{"compound": "Zn₂CuYO₄", "space_group": "P3̄m1", "method": "DFT-r2SCAN", "volume per atom [Å³/atom]": 13.4}
{"compound": "Cu₃K₂CsP₂", "space_group": "R3̄m", "method": "DFT-r2SCAN", "volume per atom [Å³/atom]": 24.6}
{"compound": "Li2V7Si4S16", "space_group": "P1", "method": "r²SCAN+rVV10", "shear modulus μ [GPa]": 36, "modulus of elasticity in tension [GPa]": 92}
{"compound": "InN", "space_group": "F4̄3m", "system": "(111) surface plane", "method": "DFT-r2SCAN", "specific surface energy [J/m2]": 2.16}
{"compound": "Hf₂TeI₂", "space_group": "R3m", "method": "rev-vdW-DF2", "ΔEf [eV atom⁻¹]": -0.69}
{"compound": "Ta₂Pt₂Cu₃O₁₂", "space_group": "Pn3̄", "system": "(100) surface plane", "method": "r²SCAN+U", "vacuum work function [eV]": 6.03}
{"compound": "Y₃LaO₆", "space_group": "R3", "method": "DFT-r2SCAN", "volume per atom [Å³/atom]": 15.2}
{"compound": "MoTa₆N₇", "space_group": "P6̄2m", "system": "(101̄1) surface plane", "method": "DFT-r2SCAN", "specific surface energy [J/m2]": 2.92}
{"compound": "Ni4SnGe", "space_group": "Pmn21", "system": "slab: large", "method": "DFT-r2SCAN", "remark": "+0.57 eV on another face", "r2SCAN adsorption energy of H relative to that of Cl [eV]": 0.78}
{"compound": "anatase TiO₂", "system": "(101) surface plane", "method": "HSE06, with the vacuum from r²SCAN+rVV10", "HSE06 depth of the valence band maximum below the vacuum level [eV]": 8.33, "HSE06 electron affinity of the most stable surface [eV]": 4.71, "experiment": "ionisation energy = 8.07 eV ((101) face, photoelectron spectroscopy); TiO2 (anatase, I41/amd): electron affinity = 4.1 eV (conduction band minimum relative to vacuum)"}
{"compound": "skippenite (Bi₂TeSe₂)", "space_group": "R3̄m", "system": "neutral Bi vacancy defect", "method": "r²SCAN+rVV10", "vacancy-induced change in total magnetic moment [μB]": 1}
{"compound": "MoTaSe", "space_group": "P4/nmm", "method": "optB86b-vdW", "ΔEf [eV atom⁻¹]": -0.34}
{"compound": "In₂SeS₂", "space_group": "I4₁md", "method": "r²SCAN+rVV10", "ΔEf [eV atom⁻¹]": -0.67}
{"compound": "Pt₂Co", "space_group": "P3̄m1", "method": "DFT-r2SCAN", "density [g/cm3]": 17.63, "energy relative to competing phases [meV per atom]": 84, "crystal binding energy relative to isolated atoms [eV atom⁻¹]": 5.43, "total DOS at the Fermi energy [per eV per atom]": 0.92}
{"compound": "NbTi₃N₄", "space_group": "Pm3̄m", "method": "DFT-r2SCAN", "volume per atom [Å³/atom]": 9.8}
{"compound": "InSr₂O₃Cl", "space_group": "P4/nmm", "method": "r²SCAN+rVV10", "density [g/cm3]": 5.15, "crystal binding energy relative to isolated atoms [eV atom⁻¹]": 4.99}
{"compound": "AlRuFeV", "space_group": "F4̄3m", "method": "DFT-HSE06", "calculated VBM–CBM gap [eV]": 0.76}
{"compound": "Mg₄Sr₂SbAs₃", "space_group": "P3̄m1", "method": "r²SCAN+rVV10", "magnetic moment [μ_B/atom]": 0.00}
{"compound": "ZnNa₂GeO₄", "space_group": "Pc", "method": "DFT-HSE06", "calculated smallest direct gap [eV]": 4.61, "calculated band gap with SOC [eV]": 4.54}
{"compound": "Sr₄GeTe₂", "space_group": "I4̄2d", "method": "DFT-r2SCAN", "density [g/cm3]": 4.66, "energy relative to competing phases [meV per atom]": 45, "crystal binding energy relative to isolated atoms [eV atom⁻¹]": 3.63}
{"compound": "Zn₄PS₂I", "space_group": "I4̄2m", "method": "DFT-r2SCAN", "ΔEf [eV atom⁻¹]": -0.67}
{"compound": "Al₂MnNiBe₂O₈", "space_group": "P2₁/c", "system": "(112) surface plane", "method": "r²SCAN+U", "specific surface energy [J/m2]": 1.61}
{"compound": "Pd₂Ba₃", "space_group": "P6₃/mmc", "method": "DFT-r2SCAN", "incompressibility [GPa]": 26}
{"compound": "Hf3(BO3)4", "space_group": "I-43d", "method": "DFT-r2SCAN", "calculated VBM–CBM gap [eV]": 5.46}